Simulation summary

| Compound | Symmetry | Case | expt. | Theory | Remark | Net moment [μB/atom] |
|---|---|---|---|---|---|---|
| intermetallic IrCo2Al | - | (110) thin film, ca. 7 Å thick, outermost aluminum exchanged for copper | - | HSE06 | - | 1.2 |
| NiGeO3 | R-3 | - | - | vdW-DF-cx | - | 0.4 |
| intermetallic Mg4La2NdAg4 | Immm, orthorhombic | - | - | PBEsol | - | 0.3 |
| rubidium cobalt oxide RbCo3O6 | - | (010) thin film, thickness: approx. 13 Å, indexing: ordered cell, substitution: Rh for outermost Co | - | LDA | - | 0.2 |
| VOBr2 | Immm, orthorhombic | 2D slab, 2 layers thick | - | HSE06+D3(BJ) | - | 0.2 |
| rubidium sodium manganese hydride Rb2NaMnH6 | P-3m1, trigonal | (11-20) surface plane, t_film = 8.9 Å | - | PBEsol | - | 0.2 |
| intermetallic Fe4Pd5 | I4/mmm, tetragonal | - | - | HSE06 | - | 1.7 |
| intermetallic Ca3Co4Ga2(010) surface | C2/m, monoclinic | t_film = 4.1 Å | - | r2SCAN | - | 0.7 |
| MnPt5As | P4/mmm | - | saturation moment per atom 0.5059 μB (tetragonal MgPt5As-type, powder, 1.8 K, field-dependent magnetisation) | BEEF-vdW | - | 0.7 |
| intermetallic RhCo2Ni(11-20) surface | P3m1, trigonal | t_film = 7.7 Å | - | HSE06 | - | 1.4 |
| Np4O4I3Br | I4mm, tetragonal | - | - | rev-vdW-DF2 | - | 1.3 |
| intermetallic PtNi3 | R-3m, rhombohedral | - | Ni0.75Pt0.25 (alloy): saturation moment per atom 0.44 μB | r2SCAN+rVV10 | - | 0.7 |
| CuS2C2O6F6 | P-1, triclinic | - | - | r2SCAN+D3(BJ) | - | 0.1 |
| intermetallic UPtSn | P-62m, hexagonal | - | - | mBEEF | - | 1.0 |
| MnBiS2Cl | Pnma, orthorhombic | - | - | LDA | not the ground state | 1.0 |
| barium calcium cobalt nitride BaCaCoN2 | C2/m, monoclinic | - | - | r2SCAN | - | 0.4 |
| Ti2CO | - | (110) thin film, ca. 8 Å thick, outermost titanium exchanged for vanadium | - | HSE06 | doubtful: the result may owe much to the strain of another method's geometry | 0.4 |
| intermetallic TbZn3 | Pnma, orthorhombic | - | - | r2SCAN | - | 1.6 |
| intermetallic NbV2Ga2(001) surface | C2/m, monoclinic | t_film = 4.8 Å | - | HSE03 | - | 0.8 |
| Ti2FeCoSb2 | I-42d | - | - | GAM | - | 0.1 |
| rubidium plutonium chloride Rb2PuCl6 | P-3m1, trigonal | (10-10) surface plane, t_film = 12.5 Å | - | HSE06 | - | 0.4 |
| Ba2VS4 | P21/m | - | - | vdW-DF2 | - | 0.1 |
| calcium manganese fluoride CaMnF6 | C2/m, monoclinic | - | - | TM | - | 0.4 |
| LaMnSbO6 | P312, trigonal | - | - | r2SCAN+SOC | - | 0.3 |
| NdRhSi3 | I4mm | - | - | r2SCAN | - | 0.6 |
| intermetallic Cu2Ni3Pd2 | Cm, monoclinic | - | - | r2SCAN | - | 0.3 |
| CrZn4 | - | (110) film, about 13 Å thick ({210} on the underlying cubic axes), with Ag for the outermost Zn | - | HSE06 | - | 0.8 |
| MnNi4Ge | - | (100) film, about 11 Å thick (on the ordered crystal's own axes), with Au for the outermost Ni | - | HSE06 | - | 0.9 |
| intermetallic TbPt2In | P63/mmc, hexagonal | - | - | HSE06 | - | 1.6 |
| intermetallic MnCo4Ni8 | C2/m, monoclinic | - | - | HSE06 | - | 1.3 |
| Ti2MnSe4S2 | C2/m, monoclinic | - | - | r2SCAN+rVV10 | - | 0.3 |
| gadolinium copper oxide Gd2CuO4 | I4/mmm, tetragonal | (100) surface plane, t_film = 7.7 Å | - | HSE06 | - | 2.0 |